## Bi4S3Te3 (P-1)
HSE06 results
calculated largest eigenvalue gap in the neighborhood of the Fermi level: 0.579 eV
calculated gap between the highest occupied and lowest unoccupied levels: 0.579 eV
observed: Bi2Te1.5S1.5 (alloy, R-3m): band gap 0.2 eV (ARPES at 10-80 K)

## HgZn4S3Se2 (Cm), neutral Se-on-S antisite (site 3 of 3), 30-atom cell
PBE0 results
calculated largest eigenvalue gap in the neighborhood of the Fermi level: 1.991 eV
calculated gap between the highest occupied and lowest unoccupied levels: 1.991 eV